Computed values

Within DFT (PBEsol), orthorhombic BaSrZnGe (space group Amm2, No. 38) is found to have a lowest optical-branch frequency at the BZ center (negative for an imaginary mode) of 76.11 cm^-1.
Within r²SCAN+rVV10, HfOHI (space group R-3m) (remark: doubtful: it includes the strain energy of another functional's geometry) is found to have a formation energy from the elements of -1.91 eV per atom.
Within rev-vdW-DF2, 6R-PbI2 (space group R-3m) is found to have an average volume per atom of 42.6 Å3/atom. Experimentally, PbI2 (R-3m) has a volume of 41.84 Å³/atom (diffraction).
Mg2GeO4 (space group Fd-3m) (+1.5% uniaxial strain along [001]) was studied in DFT (PBEsol) (remark: without LO-TO splitting), where its highest Γ-point phonon frequency equals 738 cm^-1. Experiment gives unstrained Mg2GeO4 (Fd-3m) a highest zone-centre phonon of 777 cm⁻¹ (powder, Raman).